According to PBEsol, Cs2RuBr5Cl (I4mm) has a net magnetic moment μ of 0.22 Bohr magnetons per atom.
According to HSE06, In2Al3GaAs4P2 (Cm) has a lowest Γ-point phonon frequency excluding acoustic modes (imaginary reported as negative) of 44.67 cm⁻¹.
According to LAK, Zr3AlC (Pm-3m, no. 221) has a mean atomic volume of 18.9 Å³/atom.
According to PBEsol, Nb2MoCo (P4/mmm, no. 123) (+2.4% uniaxial strain along [001]) has a mean atomic volume of 15.3 Å³/atom.
According to HISS, Al3BN2P2 (P-4m2) has an elastic stiffness coefficient c33 of 239.9 GPa, an elastic stiffness coefficient c44 of 146.0 GPa, a Poisson's ratio (Hill) of 0.229, an empirical-model Hv of 16.72 GPa, a speed of sound (longitudinal, polycrystalline) of 10.28 km/s and a polycrystalline transverse sound velocity of 6.098 km/s.
At the r2SCAN level, RbMgAsBr3Cl3 (P1, no. 1) shows an effective mass of electrons of 1.36 m_0.
At the PBEsol level, Al2PSb (P3m1, no. 156) (+1% biaxial strain in the (0001) plane) shows a mean atomic volume of 24.8 Å³/atom.
At the LDA level, MgZnBe2Se4 (I-4, no. 82) shows a static k value of 8.5.
According to MACE-MPA-0 (machine-learned potential), Zr2Ta3Ir (R-3m, no. 166) has a G_VRH of 61.72 GPa, a Young's modulus (Voigt–Reuss–Hill average) of 163.8 GPa, an elastic stiffness coefficient c11 of 232.3 GPa, an elastic stiffness coefficient c12 of 100.5 GPa, an elastic stiffness coefficient c13 of 126.2 GPa and an elastic stiffness coefficient c33 of 261.2 GPa.
At the r2SCAN level, In4C2SSe (I-4) shows a bulk elastic modulus of 83 GPa.
According to HISS, ε-Ti2N (P42/mnm) has a mean atomic volume of 11.9 Å³/atom. As measured, it has a volume of 12.37 Å³/atom (diffraction).
According to HSE06, BaSrCa2As2O (I4mm) has a computed energy band gap of 1.42 eV.
According to PET-OMAD-S (machine-learned potential), antifluorite sodium sulfide (Fm-3m, no. 225) has a heat of formation of -1.07 eV/atom. When it is measured, the formation enthalpy is -364.8 kJ/mol, or -1.26 eV/atom (298 K).
According to HSE06, YNiCdSi2 (I-4m2, no. 119) (on the lattice of YNiZnSi2) (remark: without LO-TO splitting) has an ω_max(Γ) of 554 cm⁻¹.
At the r²SCAN+rVV10 level, CsKMgSe2 (I-4m2) shows a heat of formation of -1.15 eV/atom.
According to HSE06, KAuH3 (I4/mmm) has a heat of formation of -0.19 eV/atom.